Computed values

Co3NiSi8 (C2/m) | DFT-PBEsol | lattice parameter a 12.48 Å | b-axis lattice constant 3.764 Å | unit-cell parameter c 6.519 Å | theoretical density 5.070 g cm⁻³ | average nearest-neighbour interatomic distance 2.294 Å | β (conventional cell) 100.1 °
InSc3O6 (Cm), +1.2% biaxial strain in the (010) plane | DFT-PBE | lattice parameter a 12.14 Å | b-axis lattice constant 3.184 Å | unit-cell parameter c 6.925 Å | theoretical density 4.473 g cm⁻³ | average nearest-neighbour interatomic distance 2.067 Å | d_min(O–first shell) 2.012 Å
rhombohedral YLuSe2F2 (#166), (0001) in-plane biaxial strain of -0.8% | DFT-PBE | lattice parameter a 4.005 Å | unit-cell parameter c 26.84 Å | theoretical density 6.143 g cm⁻³ | average nearest-neighbour interatomic distance 2.570 Å | d_min(F–first shell) 2.343 Å | longest F–neighbour distance in the first coordination sphere 2.434 Å
orthorhombic ordered Sn0.5Ge0.5 (#44), uniaxial strain ε = +1.2% along [010] | DFT (r2SCAN) | lattice parameter a 4.320 Å | b-axis lattice constant 4.386 Å | unit-cell parameter c 18.38 Å | theoretical density 5.474 g cm⁻³ | average nearest-neighbour interatomic distance 2.621 Å | d_min(Sn–first shell) 2.654 Å
orthorhombic BaPbSn2O6 (#25) | DFT-PBE | lattice parameter a 4.176 Å | b-axis lattice constant 8.329 Å | unit-cell parameter c 4.175 Å | theoretical density 7.752 g cm⁻³ | average nearest-neighbour interatomic distance 2.207 Å | d_min(Ba–first shell) 2.904 Å
ordered Bi2S1.5Te1.5, 2D sheet, uniaxial ΔL/L_0 = +1% along the in-plane direction orthogonal to a shortest lattice vector | DFT-PBEsol | lattice parameter a 4.148 Å | b-axis lattice constant 7.253 Å | average nearest-neighbour interatomic distance 2.898 Å | thickness excluding van der Waals radii 7.233 Å | d_min(S–first shell) 2.729 Å | longest S–neighbour distance in the first coordination sphere 3.192 Å
trigonal ordered Ga0.5Al0.5N (#156), uniaxial strain ε = +1.5% along [1-100] | DFT-PBEsol | lattice parameter a 3.178 Å | unit-cell parameter c 5.082 Å | theoretical density 4.705 g cm⁻³ | average nearest-neighbour interatomic distance 1.912 Å | d_min(Al–first shell) 1.900 Å | longest Al–neighbour distance in the first coordination sphere 1.917 Å
trigonal Ge2Ga2Te5 (#164) | rev-vdW-DF2 | lattice parameter a 4.121 Å | unit-cell parameter c 16.62 Å | theoretical density 6.269 g cm⁻³ | average nearest-neighbour interatomic distance 2.841 Å | d_min(Te–first shell) 2.747 Å | longest Te–neighbour distance in the first coordination sphere 3.092 Å
tetragonal IrRh (#123), (001) in-plane biaxial strain of -1.5% | DFT-PBE | lattice parameter a 2.678 Å | unit-cell parameter c 3.905 Å | theoretical density 17.50 g cm⁻³ | average nearest-neighbour interatomic distance 2.678 Å | d_min(Ir–first shell) 2.678 Å | longest Ir–neighbour distance in the first coordination sphere 2.720 Å
anti-rutile Ti2N, external pressure of 4 GPa | DFT (r2SCAN) | lattice parameter a 4.914 Å | unit-cell parameter c 3.010 Å | theoretical density 5.015 g cm⁻³ | average nearest-neighbour interatomic distance 2.061 Å | mean bond length between the Ti site and its 3 nearest neighbours 2.063 Å [lab value: Ti2N (P42/mnm) at ambient pressure: density 4.91 g/cm³ (X-ray density); Ti2N (ε, tetragonal, P42/mnm) at ambient pressure: a = 4.94, c = 3.03 Å]
cotunnite (PbCl2) (#62), uniaxial strain ε = -1.6% along [100] | DFT-PBEsol | lattice parameter a 7.425 Å | b-axis lattice constant 4.521 Å | unit-cell parameter c 9.092 Å | theoretical density 6.052 g cm⁻³ | average nearest-neighbour interatomic distance 2.853 Å | d_min(Cl–first shell) 2.833 Å [lab value: PbCl2 (Pnma): a = 7.608, b = 4.525, c = 9.03 Å (on the paper's own axes); unstrained PbCl2 (Pnma): density 5.85 g/cm³ (specific gravity)]
FeB-type TiSi (Pnma) | DFT-PBEsol | lattice parameter a 6.455 Å | b-axis lattice constant 3.621 Å | unit-cell parameter c 4.964 Å | theoretical density 4.348 g cm⁻³ | average nearest-neighbour interatomic distance 2.468 Å | d_min(Ti–first shell) 2.544 Å [lab value: a = 6.55, b = 3.64, c = 4.99 Å (published cell of synthetic TiSi, on the paper's own axes), density 4.24 g/cm³ (yeite, FeB type, single crystal, calculated from EBSD cell and empirical formula)]
cubic ZrRu3C (#221), external pressure of 2 GPa | DFT-PBEsol | lattice parameter a 4.037 Å | theoretical density 10.26 g cm⁻³ | average nearest-neighbour interatomic distance 2.186 Å | d_min(Ru–first shell) 2.019 Å | longest Ru–neighbour distance in the first coordination sphere 2.019 Å | volumetric strain -0.689 %
hexagonal Ho2Ni12P7 (#174) | DFT-PBE | lattice parameter a 9.016 Å | unit-cell parameter c 3.678 Å [lab value: a = 9.063, c = 3.673 Å (Zr2Fe12P7 type)]
tetragonal Pb3MgSnS5 (#107) | DFT-PBEsol | lattice parameter a 4.095 Å | unit-cell parameter c 28.71 Å | theoretical density 6.380 g cm⁻³ | average nearest-neighbour interatomic distance 2.697 Å | d_min(Sn–first shell) 2.625 Å | longest Sn–neighbour distance in the first coordination sphere 3.124 Å
orthorhombic CoNiGeSi (#26), uniaxial strain ε = -1.5% along [100] | DFT-PBE | lattice parameter a 3.223 Å | b-axis lattice constant 5.930 Å | unit-cell parameter c 5.324 Å | theoretical density 7.125 g cm⁻³ | average nearest-neighbour interatomic distance 2.310 Å | d_min(Ni–first shell) 2.296 Å